At the DFT-r2SCAN level, Gd5Y3O12 (C2/c) shows a bulk modulus of 144 GPa.
According to DFT-r2SCAN, A15 trichromium silicide (without spin polarization) has a bulk modulus of 269 GPa.
According to r²SCAN+rVV10, InTa2Se4 (P63/mmc) has a bulk modulus of 54 GPa.
At the DFT-r2SCAN level, Zr2FeCo3 (R-3m) shows a bulk modulus of 157 GPa.
According to DFT-r2SCAN, AgBiCl4 (C2/c) has a bulk modulus of 8 GPa.
According to DFT-r2SCAN, SrAu2As4 (Fddd) has a bulk modulus of 42 GPa.
According to r²SCAN+rVV10, CuGeSiP3 (Cm) has a bulk modulus of 100 GPa.
According to DFT-r2SCAN, Er2Ni2In (P4/mbm) has a bulk modulus of 94 GPa.
At the DFT-r2SCAN level, Cu4Hg8AuGa3S16 (I-4) shows a bulk modulus of 69 GPa.
According to DFT-r2SCAN, MgPd2Sn2 (Pmmn) has a bulk modulus of 99 GPa.
At the r²SCAN+rVV10 level, NbGa15Bi8P8 (C2) shows a bulk modulus of 63 GPa.
As measured, Bi2SnTe4 (R-3m) has a bulk modulus of 35 GPa (synchrotron powder XRD in a diamond anvil cell). According to r²SCAN+rVV10, Bi2SnTe4 (R-3m) has a bulk modulus of 32 GPa.
According to DFT-r2SCAN, TiRh5 (P4/mmm) has a bulk modulus of 261 GPa.
According to DFT-PBEsol, Zr2Ru5Si3 (R-3m) has a bulk modulus of 245 GPa.
According to DFT-r2SCAN, Ca4Bi2O (I4/mmm) has a bulk modulus of 49 GPa.
According to DFT-r2SCAN, NaPt2Zn4 (P42/mnm) has a bulk modulus of 85 GPa.